{"formula": "SbAlNP", "sg": "P3m1", "xc": "DFT-PBEsol", "volume [Å³ per atom]": 18.9}
{"formula": "3R-copper indium oxide", "case": "biaxial ε∥ = -0.8%, (11-20) plane", "xc": "SevenNet-l3i5 (machine-learned potential)", "lowest optical phonon at the zone centre (negative if imaginary) [cm⁻¹]": 120.1}
{"formula": "Bi₃InS₃Se₃", "sg": "R3m", "xc": "PBE+D3(BJ)", "calculated band gap [eV]": 0.46}
{"formula": "La₃Al", "sg": "Pm-3m", "xc": "DFT-PBEsol", "density [g/cm³]": 6.308, "mean distance to the nearest neighbour [Å]": 3.457, "lattice constant a [Å]": 4.888, "mean distance from the Al site to its 12 nearest neighbours [Å]": 3.457, "measured": "density = 5.576 g/cm³ (cubic, X-ray density), a = 5.049 Å (single crystal, 40 K, single-crystal X-ray diffraction)"}
{"formula": "α-quartz-type gallium orthoarsenate", "case": "biaxial ε∥ = +1%, (0001) plane", "xc": "DFT-PBE", "strain normal to the (0001) plane [%]": -0.537}
{"formula": "Cs₂LiSbBr₆", "sg": "Amm2", "xc": "DFT (LDA)", "remark": "doubtful: it includes the strain energy of another functional's geometry", "formation energy [eV per atom]": -1.51}
{"formula": "Sr₂TiSnO₆", "sg": "P4/mmm", "xc": "DFT-PBEsol", "formation energy [eV per atom]": -2.79}
{"formula": "smithsonite (zinc carbonate)", "sg": "R-3c", "xc": "GW (G0W0 from PBE)", "calculated band gap [eV]": 6.18}
{"formula": "Li₄NbO₄", "sg": "I4/m", "case": "biaxial ε∥ = +1%, (001) plane", "xc": "PET-OMat-S (machine-learned potential)", "volume [Å³ per atom]": 11.1}
{"formula": "SnSi₇C₄Ge₄", "sg": "P3m1", "xc": "DFT-PBE", "density of states within about 0.4 eV of the Fermi level [states/eV per atom]": 0.279}
{"formula": "W2MoS5Se", "sg": "Cm", "xc": "PET-MAD-S 1.6+D3(BJ) (machine-learned potential)", "volume [Å³ per atom]": 18.2}
{"formula": "Ta₂WC₃", "sg": "C2/m", "xc": "DFT-PBEsol", "lattice constant a [Å]": 13.57, "lattice constant b [Å]": 3.120, "lattice constant c [Å]": 6.222, "density [g/cm³]": 15.05, "mean distance to the nearest neighbour [Å]": 2.194, "β of the conventional cell [°]": 103.1}
{"formula": "CrCoNi2B4", "sg": "Pm", "case": "-0.75% biaxial strain in the (001) plane", "xc": "DFT-PBEsol", "volume [Å³ per atom]": 7.8}
{"formula": "CoNi₂Sn₆", "sg": "I4/mmm", "xc": "PET-OMat-S (machine-learned potential)", "shear modulus (Hill average) [GPa]": 28.92, "Young's modulus (Hill average) [GPa]": 77.32, "elastic constant C11 [GPa]": 116.2, "elastic constant C12 [GPa]": 71.37, "elastic constant C13 [GPa]": 49.79, "elastic constant C33 [GPa]": 136.0}
{"formula": "ZrHfO₄", "sg": "Cmmm", "xc": "PBE0", "calculated band gap [eV]": 5.98}
{"formula": "In2O3", "sg": "P-3m1", "case": "on the lattice of Y2O3", "xc": "DFT-PBEsol", "density of states within about 0.2 eV of the Fermi level [states/eV per atom]": 0.022}
{"formula": "tetragonal calcium peroxide", "xc": "hybrid DFT (HSE06)", "calculated smallest direct gap [eV]": 5.082}
{"formula": "Ru₂CoIrSi₈", "sg": "R3m", "case": "pressure: 12 GPa", "xc": "DFT-PBE", "calculated band gap [eV]": 0.00}
{"formula": "In₂GaAlO₆", "sg": "R3", "xc": "MACE-MPA-0 (machine-learned potential)", "formation energy [eV per atom]": -2.09}
{"formula": "CaSrSn₂O₆", "sg": "Amm2", "xc": "RPBE", "remark": "doubtful: it includes the strain energy of another functional's geometry", "formation energy [eV per atom]": -1.88}
{"formula": "Sb₂Se₂Te", "case": "nanosheet, +2.25% in-plane uniaxial strain perpendicular to the shortest lattice vector, other dimensions fixed", "xc": "r2SCAN+D4", "electron effective mass [electron masses]": 0.12}
{"formula": "manganese dioxide (MnO₂)", "sg": "P4₂nm", "xc": "DFT-PBE", "largest spin moment on one atom [μB]": 2.511, "measured": "MnO2 (rutile, P42/mnm): ordered moment = 2.34 μB (for Mn, neutron scattering)"}
{"formula": "CuAlAsCl", "sg": "R3m", "xc": "PBE+D3(BJ)", "formation energy [eV per atom]": -0.28}
{"formula": "In₂GaAlS₆", "sg": "R3", "xc": "DFT (r2SCAN)", "remark": "doubtful: it includes the strain energy of another functional's geometry", "formation energy [eV per atom]": -0.82}